Computed values

- ZrSi2O6 in P-31m: r2SCAN meta-GGA (remark: without LO-TO splitting) highest phonon wavenumber at q = 0 (without LO–TO splitting) 834 cm⁻¹
- orthorhombic Ag2HgSiSe4 in Pmn21, No. 31: MACE-MPA-0 (machine-learned potential) lowest q = 0 optical phonon frequency ν_opt (minus sign if imaginary) 20.84 cm⁻¹
- Ta2CrCo in Fm-3m: GAM magnetization M 0.27 μB/atom
- rhombohedral Au3TaS3Te in R3m, No. 160: r2SCAN meta-GGA enthalpy of formation -0.39 eV per atom
- tetragonal In2AlP2As in I-4m2, No. 119: DFT (PBEsol) electron effective mass 0.08 m_0
- pyrite-type GeO2: r2SCAN meta-GGA cell volume per atom 8.7 Å³/atom; vs experimental value: GeO2 (P42/mnm): volume 9.26 Å³/atom (diffraction)
- CF5NS2 in P-1: HSE06+D3(BJ) (remark: without LO-TO splitting) highest phonon wavenumber at q = 0 (without LO–TO splitting) 2013 cm⁻¹
- AgAlO2 in P63/mmc, +1% uniaxial strain along [0001]: PBEsol+D3(BJ) lowest q = 0 optical phonon frequency ν_opt (minus sign if imaginary) 52.43 cm⁻¹, ⟨ε_∞⟩ 6.096, long-wavelength index of refraction (isotropic average) 2.469, refractive index difference n_e − n_o -0.164
- tetragonal ordered In0.4Ga0.6As0.8P0.2 in I-4m2, No. 119: DFT (PBEsol) bulk modulus B 65 GPa
- tetragonal SrC2 in I4/mmm, +2.4% biaxial strain in the (110) plane: DFT (PBEsol) elastic strain energy 7.927 meV/atom, mean biaxial stress (tension positive) 3.238 GPa
- orthorhombic Ba2ZnO3 in Immm, No. 71: evGW0@r2SCAN theoretical bandgap 3.32 eV
- orthorhombic La2Ir2Ni in Immm, No. 71: rev-vdW-DF2 (remark: doubtful: it includes the strain energy of another functional's geometry) enthalpy of formation -0.60 eV per atom
- hexagonal CsZnAs in P63/mmc, No. 194: GAM enthalpy of formation -0.24 eV per atom
- monoclinic Sr2LuSbO6 in C2/m, No. 12: DFT (PBEsol) bulk modulus B 147 GPa
- Nb2Pt in I4/mcm: TM enthalpy of formation -0.39 eV per atom
- VWRhPt in Pmmm: HSE06 hybrid DFT electronic density of states near the Fermi level (within about 0.2 eV) 0.388 states/eV per atom, average Fermi velocity 7.350 10⁵ m/s, Hill shear modulus 171.4 GPa, Hill-averaged Young's modulus 432.8 GPa, ν_H 0.262, polycrystalline longitudinal elastic wave velocity v_l 5.829 km s⁻¹
- rhombohedral RbCrS2 in R3m, No. 160, +2% biaxial strain in the (10-10) plane: PBEsol0 (remark: without LO-TO splitting) highest phonon wavenumber at q = 0 (without LO–TO splitting) 350 cm⁻¹
- hexagonal Ca2AuCuP2 in P-6m2, No. 187, +1% biaxial strain in the (10-10) plane, other dimensions held: r2SCAN meta-GGA (remark: without LO-TO splitting) highest phonon wavenumber at q = 0 (without LO–TO splitting) 276 cm⁻¹
- Cs2ZnF5 in P4/mmm: DFT-LDA cell volume per atom 18.9 Å³/atom
- monoclinic ordered AgGaS0.5Te1.5 in C2, No. 5, at 3 GPa: HSE06 hybrid DFT lowest q = 0 optical phonon frequency ν_opt (minus sign if imaginary) 24.10 cm⁻¹
- trigonal In4NP2As in P3m1, No. 156: PET-MAD-S 1.6 (machine-learned potential) bulk modulus B 71 GPa
- In5Sb3Se3 in Pmm2: PET-MAD-S 1.6 (machine-learned potential) Hill shear modulus 12.44 GPa, Hill-averaged Young's modulus 32.21 GPa, ν_H 0.294, polycrystalline longitudinal elastic wave velocity v_l 2.864 km s⁻¹, transverse acoustic velocity v_T in polycrystalline form 1.547 km s⁻¹, Debye temperature from elastic constants 158.4 K
- tetragonal ZrNi2P2 in I4/mmm, No. 139, +1% biaxial strain in the (100) plane: DFT (PBEsol) lowest q = 0 optical phonon frequency ν_opt (minus sign if imaginary) 151.5 cm⁻¹
- cubic MgScPtRh in F-43m, No. 216: r2SCAN+rVV10 enthalpy of formation -1.01 eV per atom
- monoclinic AgPb2Br5 in C2/c, No. 15, at 2 GPa: r2SCAN meta-GGA cell volume per atom 28.2 Å³/atom; vs experimental value: AgPb2Br5 (C2/c) at ambient pressure: volume 29.22 Å³/atom (diffraction)
- hexagonal ScAgGa in P-6m2, No. 187, +0.75% uniaxial strain along [1-100]: HISS (remark: without LO-TO splitting) highest phonon wavenumber at q = 0 (without LO–TO splitting) 216 cm⁻¹
- orthorhombic ordered Ge0.5Si0.5O2 in Cmmm, No. 65, at 16 GPa: DFT (PBEsol) (remark: without LO-TO splitting) highest phonon wavenumber at q = 0 (without LO–TO splitting) 943 cm⁻¹
- NiAs-type NbS in P63/mmc, No. 194, -1% uniaxial strain along [1-100]: DFT-LDA cell volume per atom 14.9 Å³/atom; vs experimental value: unstrained NbS (P63/mmc): volume 15.42 Å³/atom (diffraction)
- monoclinic CaHfGeO5 in C2/c, No. 15, +2% biaxial strain in the (001) plane: MACE-MPA-0 (machine-learned potential) cell volume per atom 14.1 Å³/atom
- cubic Hf3SnO8 in P-43m, No. 215: DFT (PBEsol) theoretical bandgap 3.92 eV
- trigonal ScYAlN3 in P-3m1, No. 164: DFT-LDA cell volume per atom 11.0 Å³/atom
- PbCd4Te2Se3 in Cm: HSEsol+SOC theoretical direct band gap 1.924 eV